Computed values

Within PBE, CrMo2N3 (R-3c) is found to have an electronic density of states near the Fermi level (within about 0.4 eV) of 0.633 states/eV per atom.

Within PBEsol, C3Si (P-4m2) (-2% biaxial strain in the (001) plane) is found to have a V/N of 8 Å³/atom.

Within MACE-MPA-0 (machine-learned potential), Zn2CdMg3O6 (Cm) (uniaxial [010] strain of -1.5%) is found to have a V/N of 13 Å³/atom.

YScO3 (yttrium orthoscandate) (R-3c) was studied in PBEsol, where its V/N equals 12 Å³/atom.

Within PBE, Al4Ba2AsP3 (P21) (uniaxial [100] strain of -1.5%) is found to have a calculated energy gap of 1.0 eV.

Within r2SCAN, TiWGe2 (Pmm2) (uniaxial [001] strain of -1.5%) is found to have a V/N of 16 Å³/atom.

HfTiPb2O6 (P4/mmm) (under 4 GPa pressure) was studied in PBE, where its calculated energy gap equals 1.6 eV.

Within LDA, ZnHgTe2 (R3m) (+2% biaxial strain in the (0001) plane) (remark: doubtful: the gap is so narrow that the bands may be crossed or inverted) is found to have a calculated smallest direct gap of 0.111 eV.

Within Buckingham (force field), rutile (titanium(IV) oxide) (uniaxial [001] strain of +0.75%) is found to have an energy difference ΔE with respect to the unstrained lattice of 0.645 meV per atom and a uniaxial stress σ (positive in tension) of 2.714 GPa.

Nb3Hf3C2N4 (C2/m) (C2/m-ordered, unlike-pair fraction 33%) was studied in PET-OMat-S (machine-learned potential), where its V/N equals 12 Å³/atom.

Within r2SCAN, BaAlSi (P-6m2) (-1.5% biaxial strain in the (0001) plane, other dimensions held) is found to have an electronic density of states near the Fermi level (within about 0.2 eV) of 0.465 states/eV per atom, a ⟨vF⟩ of 4.871 10⁵ m/s, an energy difference ΔE with respect to the unstrained lattice of 6.515 meV per atom and an average of the two in-plane principal stresses (tension taken as positive) of -2.505 GPa.

InSbSeTe2 (R3m) (uniaxial [1-100] strain of -1.5%) was studied in PBE+D3(BJ), where its ⟨ε⊥⟩ equals 0.538 %.

Within PBEsol+D3(BJ), InTe (indium(II) telluride) (P-6m2) is found to have a V/N of 33 Å³/atom. Measurements on InTe (Fm-3m) find a volume of 29.22 Å³/atom (diffraction).

demicheleite-(Br) (BiSBr) (Pnma) (+1.2% uniaxial strain along [010]) was studied in r²SCAN+rVV10, where its average electron effective mass equals 0.42 mₑ.

MoSiC2 (R3m) (+2.4% (10-10) biaxial strain, out-of-plane dimension fixed) was studied in PET-MAD-S 1.6 (machine-learned potential), where its energy difference ΔE with respect to the unstrained lattice equals 19.75 meV per atom and its average of the two in-plane principal stresses (tension taken as positive) equals 11.12 GPa.

A two-dimensional structure of CrVCl6 (uniaxial strain of -0.5% in the sheet plane, transverse to the shortest primitive vector) was studied in r2SCAN, where its largest single-site spin moment (m_max) equals 2.948 μB.